Computed values

Sr₃CaS₄ (space group Pm3̄m, No. 221); PET-OMAD-S (machine-learned potential); volume: 25.6 Å³/atom
CuAl2 (space group Cmcm); DFT (PBE); volume: 14.6 Å³/atom [experiment: CuAl2 (I4/mcm): volume 14.96 Å³/atom (diffraction)]